Calculations on MgO (Pm-3m) (at 4 GPa) with HSE06 yield a calculated Eg (direct) of 5.627 eV and a directionally averaged hole effective mass (harmonic mean) of 1.045 m₀. In experiments on MgO (magnesia, Fm-3m) at ambient pressure, the band gap is 7.8 eV.
Calculations on Nb8Ru (I4/mmm) (-1% [100] uniaxial strain) with r2SCAN yield a mean atomic volume of 17.3 Å³/atom.
With r2SCAN, we obtain for B5AlN4P2 (R3) a mean atomic volume of 9.0 Å³/atom.
Calculations on Sn2ZrSeTe5 (P3m1) with HSE12s yield a DOS near EF (about ±0.2 eV) of 0.140 states/eV per atom.
With LDA, we obtain for VO2 (Fmm2) (on the lattice of TaO2) a calculated energy band gap of 0.00 eV. Measurements on unstrained VO2 (monoclinic M1, P21/c) find a band gap of 0.7 eV (approximate, insulating phase below 68 C).
Calculations on LaP (Pm-3m) with r2SCAN yield a mean atomic volume of 24.3 Å³/atom. Experiment gives LaP (Fm-3m) a volume of 27.34 Å³/atom (diffraction).
With PET-MAD-S 1.6 (machine-learned potential), we obtain for Ge4SSe2Te (P4/mmm) a mean atomic volume of 23.0 Å³/atom.
Calculations on TaOsAgO6 (P312) with r2SCAN yield a mean atomic volume of 12.6 Å³/atom.
Calculations on PbGeBr4 (P2/m) with PET-OMat-S (machine-learned potential) (remark: doubtful: it includes the strain energy of another functional's geometry) yield an E − E(C2) of 7.64 meV/atom.
Calculations on Sr3Pt (P6322) with HSE06 yield a calculated energy band gap of 0.00 eV.
Calculations on MgCeNi2P2 (P-3m1) with HSE06 yield an enthalpy of formation of -1.05 eV/atom.
Calculations on Ce2HfN2S2 (I4/mmm) with r2SCAN yield a net magnetization of 0.29 Bohr magnetons per atom.
With GAM, we obtain for FeGa (Pm-3m) a highest spin magnetic moment among all atomic sites of 2.382 μ_B.
With r2SCAN, we obtain for CdSiCl6 (R-3) a second-order elastic constant C13 of 24.60 GPa, a second-order elastic constant C33 of 77.25 GPa, a second-order elastic constant C44 of 20.70 GPa, a VRH Poisson's ratio of 0.269, a longitudinal sound velocity vl (polycrystalline) of 4.242 km s⁻¹ and a transverse elastic wave velocity in the polycrystal of 2.386 km s⁻¹.
Calculations on Rb3AlF6 (I4/mmm) (in the Cs3AlF6 lattice) with HSE06 yield an average electron effective mass of 0.55 m₀.
With HSE06, we obtain for SrCdSCl2 (P2/m) a calculated Eg (direct) of 2.913 eV and a directionally averaged hole effective mass (harmonic mean) of 0.815 m₀.
With GFN1-xTB (tight binding), we obtain for Pb7Se3Te4 (R-3m) (-0.8% uniaxial strain along [0001]) a strain energy of 0.251 meV/atom and a uniaxial stress σ (positive in tension) of -0.367 GPa.
With PBEsol, we obtain for MnCo2Pt4Ni (P2/m) a DOS near EF (about ±0.2 eV) of 1.236 states/eV per atom, a spin polarization near the Fermi level of -35.13 % and a highest spin magnetic moment among all atomic sites of 3.230 μ_B.
Calculations on Mg2Cd8S6TeSe3 (Pm) with r2SCAN yield a lattice parameter along the a axis of 7.336 angstrom, a b-axis length of 4.241 angstrom, a unit cell dimension c of 17.45 angstrom, a calculated density of 4.648 g cm⁻³, a mean nearest-neighbor separation of 2.559 angstrom and a lattice parameter β (conventional cell) of 97.97 °.
With LDA, we obtain for Cu2HgSiTe4 (Pmn21) a mean atomic volume of 27.0 Å³/atom.
With B3LYP, we obtain for SiGe (P-4m2) (biaxially strained by +1% in the (100) plane) a strong-absorption edge at α = 10 × 10⁴ cm⁻¹ of 3.141 eV, a reflectivity R(λ = 589 nm) of 32.43 %, a refractive index at a wavelength of 589 nm of 3.645, a 589 nm extinction coefficient of 0.025, a refractive index at a wavelength of 193 nm of 1.816 and a 193 nm extinction coefficient of 3.321.
Calculations on CdTiGa2 (P4/mmm) with r2SCAN yield a second-order elastic constant C13 of 64.01 GPa, a second-order elastic constant C33 of 187.8 GPa, a second-order elastic constant C44 of 44.28 GPa, a VRH Poisson's ratio of 0.279, a longitudinal sound velocity vl (polycrystalline) of 4.827 km s⁻¹ and a transverse elastic wave velocity in the polycrystal of 2.673 km s⁻¹.
Calculations on Ta3Mo5 (Imm2) with r2SCAN yield a DOS near EF (about ±0.2 eV) of 0.477 states/eV per atom.
Calculations on CuYS2 (P-4m2) with r²SCANh yield a calculated Eg (direct) of 2.706 eV and a median optical transition energy of 6.195 eV.
With PBEsol, we obtain for CrPd5Cu2 (I4/mmm) (remark: not the ground state) a mean atomic volume of 13.6 Å³/atom.
With PBEsol+DMFT, we obtain for CaSr2RhO5 (Immm) a largest long-lived d-shell local moment in the paramagnetic state of 0.272 μ_B, a largest unscreened (instantaneous) d-shell local moment of 1.357 μ_B and a quasiparticle mass enhancement 1/Z of 1.314.
Calculations on In3GaSn4 (Cmmm) with r2SCAN yield an enthalpy of formation of 0.14 eV/atom.
With r2SCAN, we obtain for BaTl2Se2O8 (R-3m) ([0001], [11-20] shear strain component = +3.6%) a strain energy of 0.982 meV/atom and a shearing stress (τ) of 0.508 GPa.
With HSE06, we obtain for YTaN2O (P21/c) a calculated Eg (direct) of 3.002 eV. Measurements on YTaN2O (alloy, Pnma) find a band gap of 2.1 eV (diffuse reflectance).
With HSE06, we obtain for Rb2Se5 (C2/m) an average electron effective mass of 0.73 m₀.
With optB88-vdW, we obtain for Mg5HgO6 (C2/m) (remark: doubtful: it includes the strain energy of another functional's geometry) an enthalpy of formation of -2.58 eV/atom.
With r2SCAN, we obtain for dicobalt boride (Co2B) (I4/mcm) (biaxially strained by +2.4% in the (001) plane) a net magnetization of 0.91 Bohr magnetons per atom. Measurements on unstrained Co2B (Al2Cu type, I4/mcm) find a saturation moment per atom of 0.507 μB (bulk magnetic measurements).